DFT results

| formula | space group | case | theory | remark | result | experimental value |
|---|---|---|---|---|---|---|
| RhPt | R-3m | +1.6% biaxial strain in the (0001) plane, other dimensions held | PET-MAD-S 1.6 (machine-learned potential) | without LO-TO splitting | highest Γ-point phonon frequency 214 1/cm | - |
| ordered Hf0.2Zr0.4Ti0.4N | R-3m | uniaxial strain ε = -2% along [0001] | PBEsol | - | calculated bandgap 0.00 eV | - |
| T2-V5B2Si | - | uniaxial strain ε = +2.4% along [100] | r²SCAN | - | volume per atom 11.3 Å³ per atom | unstrained V5B2Si (I4/mcm): volume 11.38 Å³/atom (diffraction) |
| ordered PbS0.25Se0.75 | Pmmm | - | r²SCAN+rVV10 | - | calculated E_g (direct) 0.490 eV | - |
| ordered Ga0.5Al0.5As | P3m1 | ε_biax = +2.4% in the (0001) plane | PBE | - | calculated E_g (direct) 0.518 eV | - |
| In2 Nb1 Ni9 | P4/mmm | - | rSCAN | doubtful | density of states within about 0.4 eV of the Fermi energy 0.530 states/eV per atom | - |
| Ca3H2I4 | I4/mmm | - | r²SCAN+rVV10 | - | calculated E_g (direct) 3.136 eV | - |
| Mo1 Nb1 S4 | P-6m2 | uniaxial strain ε = -0.5% along [1-100] | LDA | - | density of states within about 0.2 eV of the Fermi energy 0.423 states/eV per atom | - |
| Ga12 Th1 | Fm-3m | - | PBEsol | - | ν_VRH 0.343 | - |
| NiGe (nickel monogermanide) | P213 | - | PBE | - | density of states within about 0.2 eV of the Fermi energy 0.426 states/eV per atom | - |
| FePd2Pt | Pmmm | - | PBEsol | - | density of states within about 0.2 eV of the Fermi energy 0.974 states/eV per atom; mean Fermi velocity ⟨v_F⟩ 3.184 10⁵ m/s; spin polarisation in the vicinity of the Fermi level -31.23 %; largest atomic spin magnetic moment 3.107 Bohr magnetons | - |
| Ge1 O8 Si2 Zr1 | P-1 | at a pressure of 12 GPa | rigid-ion Morse (force field) | - | volume per atom 9.3 Å³ per atom | - |
| Rh2 Sn1 V1 | Fm-3m | - | PBEsol | - | calculated bandgap 0.00 eV | - |
| Co2 Nb1 | Fd-3m | - | SevenNet-0 (machine-learned potential) | without LO-TO splitting | highest Γ-point phonon frequency 299 1/cm | - |
| cubic perovskite caesium cadmium fluoride | Pm-3m | - | PET-MAD-S 1.6 (machine-learned potential) | without LO-TO splitting | highest Γ-point phonon frequency 379 1/cm | - |
| ordered SnS1.75Se0.25 | Pm | - | PBE+D3(BJ) | - | Sn-site bond length averaged over the 6 nearest neighbours 2.601 Å | - |
| ordered AlAs0.5Sb0.5 | R3m | +3.6% shear deformation between [0001] and [1-100] | GW (G₀W₀@PBE) | - | calculated bandgap 1.26 eV | - |
| Hg5 S1 Se5 Zn1 | Pm | - | PET-OMat-S (machine-learned potential) | - | incompressibility 43 GPa | - |
| Cu3 Ni3 Sn2 | R-3m | at a pressure of 10 GPa | PBE | - | a 4.184 Å; lattice parameter c 20.51 Å; calculated density 9.678 g cm⁻³; average nearest-neighbor distance 2.513 Å; distance from copper to the closest atom in its first coordination shell 2.475 Å; distance from Cu to its farthest first-shell neighbor 2.934 Å | - |
| Al1 Cd1 In1 S4 | - | free-standing 2D crystal | PBE+D3(BJ) | doubtful | valence band maximum below the vacuum level 5.30 eV | - |
| orthorhombic tridymite (SiO2) | C2221 | +0.75% biaxial strain in the (001) plane | PBEsol | - | lowest zone-centre optic mode frequency (negative when imaginary) 45.99 1/cm; one-third of the trace of the high-frequency dielectric tensor 2.199; n_∞ (orientational average) 1.483 | unstrained SiO2 (amorphous, fused silica): refractive index 1.459 (fiber); unstrained SiO2 (phase not stated): electronic permittivity 2.3 (square of refractive index) |
| HfVN2 | P3m1 | - | PBE | - | density of states within about 0.4 eV of the Fermi energy 0.572 states/eV per atom | - |
| CoCu2Al3 | P4/mmm | - | PBEsol | - | density of states within about 0.2 eV of the Fermi energy 0.344 states/eV per atom; spin polarisation in the vicinity of the Fermi level -16.73 %; largest atomic spin magnetic moment 0.442 Bohr magnetons | - |
| As1 Cu3 N1 Na3 | Pmmm | constrained to the Ag3Cu3NAs lattice | PBE | - | density of states within about 0.2 eV of the Fermi energy 0.164 states/eV per atom | - |